Calculated properties

- lithium hexafluorophosphate (LiPF₆) [R3̄], (0001) plane strained biaxially by +3%: DFT-PBEsol mean atomic volume 11.0 Å^3/atom
- TiNi2AuZn2 [P4mm], -2.4% biaxial strain in the (100) plane: DFT-PBE near-Fermi-level density of states (DOS, window half-width ≈ 0.2 eV) 0.708 states/eV per atom, mean in-plane normal stress in the tension-positive convention -1.000 GPa
- Si₂GeO₆ [C222], +2% (001) biaxial strain, out-of-plane dimension fixed: DFT (LDA) (remark: doubtful) directionally averaged hole effective mass (harmonic mean) 2.801 m_e, elastic strain energy 8.143 meV per atom
- WMoS2Se2 [P3m1], +0.75% biaxial strain in the (0001) plane: PBE+D3(BJ) CBM effective mass 0.58 m_e
- Na2CdGeO4 [Pmm2]: DFT-PBEsol theoretical VBM–CBM gap 0.00 eV
- MnZnSeTe [P3m1]: DFT-PBE (remark: not the ground state) cell parameter a 3.959 angstrom, unit-cell edge length c 6.451 angstrom, density 6.200 g/cm^3, mean distance to the closest neighbouring atom 2.758 angstrom
- geikielite (MgTiO3) [R-3]: HSEsol theoretical VBM–CBM gap 5.14 eV; vs measured: band gap = 3.7 eV (298 K)
- Cu₂PbO₂ [C2/c], [100], [010] shear strain component = +2.25%: DFT-PBE mean distance to the closest neighbouring atom 1.954 angstrom, shortest Pb–X distance (X in the first shell) 2.313 angstrom, longest center-to-vertex distance in the Pb coordination polyhedron 2.538 angstrom
- cubic ZrO2 [Fm-3m], at 3 GPa: DFT (r2SCAN) mean atomic volume 10.8 Å^3/atom; vs measured: ZrO2 (Fm-3m) at ambient pressure: volume = 11.34 Å³/atom (diffraction)
- titanium orthosilicate (TiSiO₄) [Cmmm], at a pressure of 5 GPa: DFT-PBEsol modulus of rigidity (Hill average) 150.5 GPa, E_VRH 383.1 GPa
- anti-CdI2-type ditantalum carbide, at a pressure of 10 GPa: SCAN theoretical VBM–CBM gap 0.00 eV; vs measured: Ta2C (P-3m1) at ambient pressure: band gap = 0 eV (a metal, no gap)
- Pt₃RuSiGe₃ [Pm]: DFT-PBEsol density 12.53 g/cm^3, mean distance to the closest neighbouring atom 2.449 angstrom, cell parameter a 5.530 angstrom, unit-cell parameter b 3.625 angstrom, unit-cell edge length c 6.165 angstrom, β angle of the conventional unit cell 90.26 °
- CoNi₂Al₃ [P4/mmm], +2% (001) biaxial strain, out-of-plane dimension fixed: WC near-Fermi-level density of states (DOS, window half-width ≈ 0.4 eV) 0.494 states/eV per atom, near-EF spin polarization 5.88 %, largest local spin magnetic moment μ_spin 0.428 μ_B
- wurtzite zinc monoselenide: Stillinger-Weber (force field) modulus of rigidity (Hill average) 27.08 GPa, E_VRH 71.01 GPa, single-crystal elastic constant C11 100.5 GPa, single-crystal elastic constant C12 45.30 GPa, single-crystal elastic constant C13 42.39 GPa, single-crystal elastic constant C33 103.2 GPa; vs measured: ZnSe (F-43m): shear modulus = 28.9 GPa (polycrystal, ultrasonic pulse-echo overlap), Young's modulus = 67 GPa (polycrystal, standard CVD)
- AgMgGa₂Ge₂ [P3m1]: DFT-PBEsol near-Fermi-level density of states (DOS, window half-width ≈ 0.2 eV) 0.363 states/eV per atom
- Gd3ZnC [Pm-3m]: DFT-PBE theoretical VBM–CBM gap 0.00 eV
- Zn₂Mn₂SeTe₃ [P3m1], constrained to the Cd₂Mn₂SeTe₃ lattice: DFT-PBE net magnetization 1.22 Bohr magnetons per atom
- Ta2NbTe6 [Cm]: PBE+D3(BJ) mean atomic volume 25.1 Å^3/atom
- SnSb₂Te₄, 2D sheet: hybrid DFT (HSE06) (remark: doubtful: the step to a band edge, which was taken from another method's bands, may not hold here) theoretical VBM–CBM gap 0.81 eV
- MnP-type chromium(III) phosphide, (100) plane strained biaxially by -4.5%: RPBE near-Fermi-level density of states (DOS, window half-width ≈ 0.2 eV) 0.807 states/eV per atom, elastic strain energy 59.15 meV per atom, mean in-plane normal stress in the tension-positive convention -17.85 GPa
- Hf₂PbSi [Pmn2₁]: PET-OMat-S (machine-learned potential) mean atomic volume 21.1 Å^3/atom
- Na₃Ag₂F₅ [Immm], uniaxial [001] strain of +2%, laterally clamped: DFT-PBE mean distance to the closest neighbouring atom 2.387 angstrom, shortest Na–X distance (X in the first shell) 2.325 angstrom, longest center-to-vertex distance in the Na coordination polyhedron 2.455 angstrom
- HgSiN₂ [P3m1], +2.4% (112̄0) biaxial strain, out-of-plane dimension fixed: DFT-PBE mean distance to the closest neighbouring atom 1.879 angstrom, shortest Si–X distance (X in the first shell) 1.655 angstrom, longest center-to-vertex distance in the Si coordination polyhedron 1.655 angstrom
- NaLiLa2Hf4O12 [P1]: MACE-MPA-0 (machine-learned potential) formation energy from the elements -3.46 eV/atom